Computed values

crystal  space group  case  functional  remark  result  experimental value
In2SbP  P-4m2  -  PBE  -  density 5.087 g/cm³; mean distance to the nearest neighbour 2.684 Å; lattice constant a 4.446 Å; lattice constant c 6.313 Å; mean distance from the Sb site to its 4 nearest neighbours 2.821 Å  -
anatase TiO2  I41/amd  -2% uniaxial strain along [001]  PET-OMAD-S (machine-learned potential)  -  energy relative to the unstrained cell 1.593 meV/atom; uniaxial stress, positive in tension -2.312 GPa  -
LaRu2FeO6  R3  -  PET-OMat-S (machine-learned potential)  -  shear modulus (Hill average) 44.21 GPa; Young's modulus (Hill average) 122.0 GPa; elastic constant C11 263.2 GPa; elastic constant C12 169.8 GPa; elastic constant C13 137.2 GPa; elastic constant C33 173.4 GPa  -
NbNiGe2Si2  C2  -  PBEsol  -  volume 14.6 Å³/atom  -
InS  I4/mcm  -  PET-OMAD-S (machine-learned potential)  -  volume 24.0 Å³/atom  InS (Pnnm): volume = 23.29 Å³/atom (diffraction)
cubic perovskite KNbO3  -  -  PET-MAD-S 1.6+D3(BJ) (machine-learned potential)  -  volume 12.7 Å³/atom  KNbO3 (P4mm): volume = 12.98 Å³/atom (diffraction)
InBC  P-6m2  -  rev-vdW-DF2  -  calculated band gap 0.00 eV  -
Co4NiSi10  C2/m  -  r2SCAN  -  volume 12.6 Å³/atom  -
TiCoGe2  Pmn21  -  LDA  -  density of states within about 0.2 eV of the Fermi level 0.595 states/eV per atom  -
CdSnPBi  R3m  keeping the CdSnPSb lattice  PBE+D3(BJ)  doubtful  density of states within about 0.2 eV of the Fermi level 0.045 states/eV per atom  -
In5AlP6  P3m1  -  r²SCAN+D3(BJ)  -  calculated smallest direct gap 1.202 eV  -
hexagonal close-packed Ni  -  (0001) in-plane biaxial strain of +3%, no out-of-plane cell relaxation  revPBE  -  density of states within about 0.2 eV of the Fermi level 2.240 states/eV per atom; spin polarisation near the Fermi level -84.39 %; largest spin moment on one atom 0.666 μB; energy relative to the unstrained cell 22.04 meV/atom; mean in-plane stress, positive in tension 11.57 GPa  unstrained Ni (fcc, Fm-3m): ordered moment = 0.6 μB (for Ni, 0 K, neutron diffraction)
AlYO3  P3m1  P = 2 GPa  vdW-DF-cx  -  lowest optical phonon at the zone centre (negative if imaginary) 152.5 cm⁻¹  -
GeSiO4  Pmn21  -  LDA  -  mean electron mass 0.39 m_e  -
EuPt2Bi2  P4/nmm  -  PBE+U  -  net moment 0.00 μB/atom  -
Ru3Cu  Pmm2  -  PBEsol  -  calculated band gap 0.00 eV  -
cubic Ag2O  -  -  r2SCAN  -  volume 17.9 Å³/atom  volume = 17.98 Å³/atom (diffraction)
zinc-blende CdTe  F-43m  -  GW (G0W0@PBE)  -  calculated band gap 1.20 eV  band gap = 1.56 eV (bulk)
theta-Al2O3  -  [010]–[100] shear strain: +3%  LDA  -  energy relative to the unstrained cell 3.172 meV/atom; shear stress 3.657 GPa  -
ScCo4Al8  I4/mmm  -  PBEsol  -  calculated band gap 0.00 eV  -
CdZn2SeTe2  Cm  -  r2SCAN  -  density 5.606 g/cm³; mean distance to the nearest neighbour 2.563 Å; lattice constant a 14.33 Å; lattice constant b 4.302 Å; lattice constant c 6.113 Å; β of the conventional cell 114.8 °  -
4H-SiC  -  +0.5% biaxial strain parallel to (0001)  WC  -  calculated smallest direct gap 3.286 eV  unstrained SiC (cubic, F-43m): smallest direct gap = 6.0 eV (300 K)
Pb6HgZnSe8  P2/m  +1.2% biaxial strain parallel to (001)  PBE  -  hole mass (harmonic mean over directions) 0.313 m_e; energy relative to the unstrained cell 1.062 meV/atom; mean in-plane stress, positive in tension 0.506 GPa  -
Si2CGe  P-4m2  uniaxial strain ∥ [110]: +2%, transverse dimensions constant  LAK  -  energy relative to the unstrained cell 4.270 meV/atom; uniaxial stress, positive in tension 4.543 GPa  -
InGa5N6  Cm  uniaxially strained by +2% along [001]  r2SCAN  -  mean electron mass 0.15 m_e  -
Ge2HfTiO6  Amm2  -  LDA+U  -  volume 12.6 Å³/atom  -
Mo2Ir  Fm-3m  -  PBEsol  -  density of states within about 0.2 eV of the Fermi level 0.986 states/eV per atom; mean Fermi velocity 3.766 10⁵ m/s  -
MgAgCu  Imma  -  PW91  -  density of states within about 0.2 eV of the Fermi level 0.385 states/eV per atom  -
CoSnF6  Fm-3m  -  HSE06  -  largest spin moment on one atom 2.789 μB  -
HfSSe  -  atomically thin sheet  HSE06  -  calculated band gap 1.36 eV  -
HfTi2N3  I4/mmm  +1.2% biaxial strain in the (100) plane  TPSS  -  density of states within about 0.2 eV of the Fermi level 0.365 states/eV per atom  -
InAlGa2N3P  Pm  -  r2SCAN  -  energy of formation -0.44 eV/atom  -